First-principles data

Lu4SbSe3 (I4/mmm) | DFT-HSE06 | elastic stiffness constant C33 209.3 GPa | elastic stiffness constant C44 23.16 GPa | Poisson's ratio (Hill) 0.285 | v_L (polycrystal) 3.860 km/s | transverse elastic wave velocity in the polycrystal 2.115 km/s | elastic Debye temperature θ_D 244.1 K
Ni4PdCoFe2 (P4/mmm) | DFT-r2SCAN | density of states within about 0.2 eV of the Fermi energy 0.595 states/eV per atom | spin polarization P close to the Fermi level -53.26 % | maximum spin magnetic moment on a single atom 3.310 Bohr magnetons | element-resolved orbital moment for the most magnetic element 0.054 Bohr magnetons
ordered PbGe0.2Sn0.8 (R3m) | LAK (remark: doubtful: it includes the strain energy of another functional's geometry) | formation energy 0.13 eV atom⁻¹
NbCu2CoAl2 (Pmma), +2% uniaxial strain along [010], other dimensions held | TM | density of states within about 0.4 eV of the Fermi energy 0.591 states/eV per atom
NbSi2C3 (P3m1), at 6 GPa | DFT-r2SCAN | volume 11.3 Å³ per atom
K4Na2SbBi (P-6m2) | PET-MAD-S 1.6 (machine-learned potential) | volume 38.8 Å³ per atom
BiPdRh (P4/nmm) | DFT-PBEsol | lowest optical-branch frequency at the BZ center (negative for an imaginary mode) 64.08 1/cm
Nb2Ru3 (I4/mmm) | MACE-MPA-0 (machine-learned potential) | lowest optical-branch frequency at the BZ center (negative for an imaginary mode) 65.79 1/cm
In3Pd2Y (P6/mmm) | DFT-PBEsol | formation energy -0.55 eV atom⁻¹
monoclinic aluminum niobate (C2/m), applied [100]–[010] shear of +1.5% | DFT-r2SCAN | theoretical lowest direct bandgap 4.266 eV
tantalum pentoxide (Pbam), uniaxial [100] strain of +2% | PET-OMAD-S+D3(BJ) (machine-learned potential) (remark: doubtful: it relaxed to a cell whose proportions differ from the given one's by over 8%) | volume 16.5 Å³ per atom; vs experimental value: unstrained Ta2O5 (Pmmm): volume 12.73 Å³/atom (diffraction)
Zr6SiP2 (P-62m) | DFT-r2SCAN | volume 19.1 Å³ per atom
CuHfNS (R-3m) | DFT-r2SCAN | directionally averaged hole effective mass (harmonic mean) 0.962 m0
ordered Sn0.375Ge0.625Se (Cm) | DFT-r2SCAN (remark: doubtful: it includes the strain energy of another functional's geometry) | formation energy -0.23 eV atom⁻¹
ordered BeS0.5Se0.5 (I-42d) | PBEsol+D3(BJ) (remark: doubtful) | electron effective mass m* 0.34 m0
SrYFe2O5 (P4/mmm) | DFT-HSE06 | bulk elastic modulus 148 GPa
hafnium disulfide (P6_3/mmc), in the TiS2 lattice | rev-vdW-DF2 | spectral reflectance at 589 nm 25.84 % | refractive index at a wavelength of 589 nm 2.179 | 589 nm extinction coefficient 1.283 | refractive index at a wavelength of 193 nm 2.778 | 193 nm extinction coefficient 1.985; vs experimental value: unstrained HfS2 (P-3m1): refractive index 2.49
Cu2MgSiSSe3 (P1), P1 ordering, 67% unlike pairs | DFT-HSE06 | configurational energy relative to the ordered Cm structure containing 67% unlike pairs 7.564 meV per atom
Ga5InP6 (Pmm2) | GFN1-xTB (tight binding) | bulk elastic modulus 71 GPa
In2ScYN4 (R3m), +3% biaxial strain in (0001), no Poisson relaxation | MACE-MPA-0 (machine-learned potential) | E(ε) − E(0) 27.72 meV per atom | average in-plane stress (tensile positive) 10.57 GPa
ordered GaP0.5Sb0.5 (P3m1) | mTASK | theoretical energy gap 0.00 eV
Ca2Sr2SiGe (P-4m2) | AK13 (remark: doubtful) | directionally averaged hole effective mass (harmonic mean) 1.124 m0
NiCo2Ru3WTi (I2_12_12_1), at p = 2 GPa | BEEF-vdW | density of states within about 0.4 eV of the Fermi energy 1.050 states/eV per atom
PdS5 (C2/m) | DFT-PBEsol | theoretical lowest direct bandgap 0.622 eV